DFT results

Pt$_{3}$Zn (#123) / PBEsol / resistivity times mean free path, ρλ (in the basal plane): 5.823 10⁻¹⁶ Ω m² / resistivity times mean free path, ρλ (along c): 13.06 10⁻¹⁶ Ω m²
AgCu (#194), lattice fixed to that of SnCu / PBEsol / resistivity times mean free path, ρλ (in the basal plane): 14.25 10⁻¹⁶ Ω m² / resistivity times mean free path, ρλ (along c): 10.23 10⁻¹⁶ Ω m²
ScTiN (#156) / r²SCAN / resistivity times mean free path, ρλ (in the basal plane): 13.28 10⁻¹⁶ Ω m² / resistivity times mean free path, ρλ (along c): 22.72 10⁻¹⁶ Ω m²
NbZrAg (#107) / r²SCAN / resistivity times mean free path, ρλ (in the basal plane): 11.23 10⁻¹⁶ Ω m² / resistivity times mean free path, ρλ (along c): 13.10 10⁻¹⁶ Ω m²
IrPt$_{3}$ (#139) / PBEsol / resistivity times mean free path, ρλ (in the basal plane): 4.216 10⁻¹⁶ Ω m² / resistivity times mean free path, ρλ (along c): 5.330 10⁻¹⁶ Ω m²
ScPd$_{2}$Ga (#123) / r²SCAN / resistivity times mean free path, ρλ (in the basal plane): 10.81 10⁻¹⁶ Ω m² / resistivity times mean free path, ρλ (along c): 11.45 10⁻¹⁶ Ω m²
MgCoB (#129) / PBEsol / resistivity times mean free path, ρλ (in the basal plane): 16.52 10⁻¹⁶ Ω m² / resistivity times mean free path, ρλ (along c): 27.78 10⁻¹⁶ Ω m² / Poisson's ratio (Hill average): 0.201 / longitudinal speed of sound in a polycrystal: 6.871 km/s / transverse speed of sound in a polycrystal: 4.202 km/s / elastic Debye temperature: 613.3 K
YAuP$_{2}$ (#119), lattice fixed to that of YNiP$_{2}$ / PBEsol / resistivity times mean free path, ρλ (in the basal plane): 20.79 10⁻¹⁶ Ω m² / resistivity times mean free path, ρλ (along c): 28.86 10⁻¹⁶ Ω m²
Pd (Fm-3m), -0.75% biaxial strain in the (111) plane / optB86b-vdW / resistivity times mean free path, ρλ (in the basal plane): 3.936 10⁻¹⁶ Ω m² / resistivity times mean free path, ρλ (along c): 4.595 10⁻¹⁶ Ω m² / energy relative to the unstrained cell: 1.419 meV/atom / mean in-plane stress, positive in tension: -2.224 GPa
CoAuSn$_{4}$ (#123) / PBEsol / resistivity times mean free path, ρλ (in the basal plane): 15.27 10⁻¹⁶ Ω m² / resistivity times mean free path, ρλ (along c): 13.05 10⁻¹⁶ Ω m² / Poisson's ratio (Hill average): 0.373 / longitudinal speed of sound in a polycrystal: 3.628 km/s / transverse speed of sound in a polycrystal: 1.635 km/s / elastic Debye temperature: 196.4 K
BaCu$_{2}$In (#166) / PBEsol / resistivity times mean free path, ρλ (in the basal plane): 11.30 10⁻¹⁶ Ω m² / Poisson's ratio (Hill average): 0.321 / longitudinal speed of sound in a polycrystal: 3.430 km/s / transverse speed of sound in a polycrystal: 1.761 km/s / elastic Debye temperature: 202.9 K
trigonal BaSi$_{2}$ / r²SCAN / resistivity times mean free path, ρλ (in the basal plane): 26.16 10⁻¹⁶ Ω m² / resistivity times mean free path, ρλ (along c): 32.59 10⁻¹⁶ Ω m²
TaRu$_{3}$ (#139), lattice fixed to that of WRu$_{3}$ / r²SCAN / resistivity times mean free path, ρλ (in the basal plane): 5.712 10⁻¹⁶ Ω m² / resistivity times mean free path, ρλ (along c): 5.660 10⁻¹⁶ Ω m²
WPtCu (#187) / r²SCAN / resistivity times mean free path, ρλ (in the basal plane): 15.63 10⁻¹⁶ Ω m² / resistivity times mean free path, ρλ (along c): 7.281 10⁻¹⁶ Ω m²
MgNi$_{2}$In (#123) / SOGGA / resistivity times mean free path, ρλ (in the basal plane): 8.206 10⁻¹⁶ Ω m² / resistivity times mean free path, ρλ (along c): 7.787 10⁻¹⁶ Ω m²
Sr$_{2}$Au (#140) / PBEsol / resistivity times mean free path, ρλ (in the basal plane): 19.57 10⁻¹⁶ Ω m² / resistivity times mean free path, ρλ (along c): 16.87 10⁻¹⁶ Ω m² / Poisson's ratio (Hill average): 0.307 / longitudinal speed of sound in a polycrystal: 2.760 km/s / transverse speed of sound in a polycrystal: 1.458 km/s / elastic Debye temperature: 149.4 K
Ag$_{5}$In (#189) / PBEsol / resistivity times mean free path, ρλ (in the basal plane): 11.93 10⁻¹⁶ Ω m² / resistivity times mean free path, ρλ (along c): 8.856 10⁻¹⁶ Ω m² / Poisson's ratio (Hill average): 0.389 / longitudinal speed of sound in a polycrystal: 3.724 km/s / transverse speed of sound in a polycrystal: 1.587 km/s / elastic Debye temperature: 206.4 K
VRh$_{2}$Ga (#123) / r²SCAN / resistivity times mean free path, ρλ (in the basal plane): 8.495 10⁻¹⁶ Ω m² / resistivity times mean free path, ρλ (along c): 8.000 10⁻¹⁶ Ω m²
TiZrWN$_{3}$ (#174) / PBEsol / resistivity times mean free path, ρλ (in the basal plane): 13.41 10⁻¹⁶ Ω m² / resistivity times mean free path, ρλ (along c): 17.27 10⁻¹⁶ Ω m² / Poisson's ratio (Hill average): 0.240 / longitudinal speed of sound in a polycrystal: 7.601 km/s / transverse speed of sound in a polycrystal: 4.447 km/s / elastic Debye temperature: 671.5 K
Ta$_{3}$Nb$_{2}$Au (#123) / PBEsol / resistivity times mean free path, ρλ (in the basal plane): 7.417 10⁻¹⁶ Ω m² / resistivity times mean free path, ρλ (along c): 14.54 10⁻¹⁶ Ω m² / Poisson's ratio (Hill average): 0.370 / longitudinal speed of sound in a polycrystal: 4.382 km/s / transverse speed of sound in a polycrystal: 1.992 km/s / elastic Debye temperature: 257.6 K
Mo$_{2}$GaC (#187) / r²SCAN / resistivity times mean free path, ρλ (in the basal plane): 9.000 10⁻¹⁶ Ω m² / resistivity times mean free path, ρλ (along c): 20.00 10⁻¹⁶ Ω m²
Sr3In (P4/mmm) / vdW-DF2 / resistivity times mean free path, ρλ (in the basal plane): 21.57 10⁻¹⁶ Ω m² / resistivity times mean free path, ρλ (along c): 26.26 10⁻¹⁶ Ω m²
BaCuGe (P63/mmc) / PBEsol / resistivity times mean free path, ρλ (in the basal plane): 10.97 10⁻¹⁶ Ω m² / resistivity times mean free path, ρλ (along c): 33.59 10⁻¹⁶ Ω m² / Poisson's ratio (Hill average): 0.327 / longitudinal speed of sound in a polycrystal: 3.627 km/s / transverse speed of sound in a polycrystal: 1.838 km/s / elastic Debye temperature: 209.7 K
body-centered cubic Ta, -1.2% uniaxial strain parallel to [111] / MS-PBEl / resistivity times mean free path, ρλ (in the basal plane): 4.103 10⁻¹⁶ Ω m² / resistivity times mean free path, ρλ (along c): 4.155 10⁻¹⁶ Ω m² / energy relative to the unstrained cell: 1.166 meV/atom / uniaxial stress, positive in tension: -1.888 GPa
V2AlC (R-3m) / PBEsol / resistivity times mean free path, ρλ (in the basal plane): 10.85 10⁻¹⁶ Ω m² / resistivity times mean free path, ρλ (along c): 10.89 10⁻¹⁶ Ω m² / Poisson's ratio (Hill average): 0.313 / longitudinal speed of sound in a polycrystal: 7.473 km/s / transverse speed of sound in a polycrystal: 3.900 km/s / elastic Debye temperature: 568.7 K; vs experimental value: V2AlC (211 MAX phase, P63/mmc): Poisson's ratio = 0.2, Debye temperature = 681 K (calorimetric); V2AlC (P63/mmc): longitudinal speed of sound = 7.989 km/s (polycrystal, ultrasonic speeds of sound), transverse speed of sound = 4.913 km/s (polycrystal, ultrasonic speeds of sound)
CaRhSn3 (I4mm) / PBEsol / resistivity times mean free path, ρλ (in the basal plane): 24.27 10⁻¹⁶ Ω m² / resistivity times mean free path, ρλ (along c): 15.84 10⁻¹⁶ Ω m² / Poisson's ratio (Hill average): 0.402 / longitudinal speed of sound in a polycrystal: 3.722 km/s / transverse speed of sound in a polycrystal: 1.507 km/s / elastic Debye temperature: 174.9 K
CaYSe$_{2}$ (#166) / BEEF-vdW / resistivity times mean free path, ρλ (in the basal plane): 16.37 10⁻¹⁶ Ω m² / resistivity times mean free path, ρλ (along c): 28.53 10⁻¹⁶ Ω m²
AuGa (#194) / PBEsol / resistivity times mean free path, ρλ (in the basal plane): 9.175 10⁻¹⁶ Ω m² / resistivity times mean free path, ρλ (along c): 10.21 10⁻¹⁶ Ω m²
LaZnSi (#194) / PBEsol / resistivity times mean free path, ρλ (in the basal plane): 14.21 10⁻¹⁶ Ω m² / resistivity times mean free path, ρλ (along c): 19.37 10⁻¹⁶ Ω m² / Poisson's ratio (Hill average): 0.207 / longitudinal speed of sound in a polycrystal: 5.292 km/s / transverse speed of sound in a polycrystal: 3.216 km/s / elastic Debye temperature: 379.1 K
Lu$_{2}$Sn (#194) / PBEsol / resistivity times mean free path, ρλ (in the basal plane): 17.65 10⁻¹⁶ Ω m² / resistivity times mean free path, ρλ (along c): 6.496 10⁻¹⁶ Ω m² / Poisson's ratio (Hill average): 0.314 / longitudinal speed of sound in a polycrystal: 3.173 km/s / transverse speed of sound in a polycrystal: 1.653 km/s / elastic Debye temperature: 189.3 K
TiWNi$_{2}$Zn$_{2}$ (#164) / PBEsol / resistivity times mean free path, ρλ (in the basal plane): 20.49 10⁻¹⁶ Ω m² / resistivity times mean free path, ρλ (along c): 9.981 10⁻¹⁶ Ω m² / Poisson's ratio (Hill average): 0.306 / longitudinal speed of sound in a polycrystal: 5.404 km/s / transverse speed of sound in a polycrystal: 2.857 km/s / elastic Debye temperature: 406.5 K
SrMgAu2Ga2 (P-3m1) / PBEsol / resistivity times mean free path, ρλ (in the basal plane): 10.93 10⁻¹⁶ Ω m² / resistivity times mean free path, ρλ (along c): 49.58 10⁻¹⁶ Ω m² / Poisson's ratio (Hill average): 0.298 / longitudinal speed of sound in a polycrystal: 3.627 km/s / transverse speed of sound in a polycrystal: 1.945 km/s / elastic Debye temperature: 234.6 K